DFT results

crystal & symmetry & system & lab value & theory & remark & calculated electronic band gap [eV] \\
\hline
TaBiV2O10 & Pm & - & - & GGA-PBE & doubtful: the gap is so narrow that the bands may be crossed or inverted & 0.10 \\
cubic NbSrO$_{3}$ & - & - & - & revPBE & - & 0.00 \\
trigonal ScGaAl$_{2}$N$_{4}$ (scandium gallium aluminum nitride) & P3m1 & under biaxial strain of -1.5% in the (0001) plane & - & GW (G0W0@PBE) & - & 4.28 \\
chalcopyrite copper indium selenide & I$\bar{4}$2d & - & band gap 1.05 eV (chalcopyrite, direct) & GGA-PBE & - & 0.00 \\
rhombohedral InAlCuO$_{4}$ (indium aluminum copper oxide) & R3m & - & - & GGA-PBEsol & - & 0.00 \\
monoclinic MgZnO$_{2}$ (magnesium zinc oxide) & Cm & - & Mg0.5Zn0.5O (alloy): band gap 4.5 eV (film, metastable solid solution) & HSE06@PBE & - & 3.64 \\
zinc blende carborundum & - & (111) plane strained biaxially by +1%, remaining dimensions unchanged & unstrained SiC (cubic, F-43m): band gap 2.39 eV (300 K) & GW (G0W0@PBE) & - & 2.08 \\
trigonal K$_{3}$ClI$_{2}$ & P$\bar{3}$m1 & (11$\bar{2}$0) plane strained biaxially by +2.4%, remaining dimensions unchanged & - & WC & - & 3.67 \\
tetragonal barium ferroniobate (Ba$_{2}$FeNbO$_{6}$) & P4/mmm & +2.4% [100]/[001] shear strain & - & GGA-PBE & - & 0.00 \\
tetragonal NiAg$_{2}$Zn intermetallic & P4/mmm & - & - & GGA-PBEsol & - & 0.00 \\
monoclinic hafnium titanate (HfTiO$_{4}$) & C2/m & - & HfTiO4 (orthorhombic, Pbcn): optical gap 3.42 eV (film, as deposited, indirect allowed transition, XPS Hf:Ti 0.48:0.52, optical absorption) & r²SCAN & - & 3.83 \\
orthorhombic BAl$_{3}$N$_{4}$ & Pmm2 & - & - & GW (G0W0@PBEsol) & - & 4.29 \\
trigonal SiGe & P3m1 & +2% strain applied along the [0001] axis & Si0.5Ge0.5 (alloy, amorphous): optical gap 1.45 eV (film, hydrogenated a-Si,Ge:H, about 50 at.% Ge, glow discharge, Tauc plot) & GGA-PBEsol & - & 0.30 \\
rhombohedral ZrHfC$_{2}$ (zirconium hafnium carbide) & R$\bar{3}$m & - & - & r²SCAN & - & 0.00 \\
CuAu-ordered Ga$_{2}$PAs & - & - & Ga2PAs (alloy, F-43m): band gap 2.0 eV (300 K) & PBE+D3(BJ) & - & 0.97 \\
rhombohedral NbTaW$_{2}$Mo$_{4}$ intermetallic & R$\bar{3}$m & - & - & GGA-PBE & - & 0.00 \\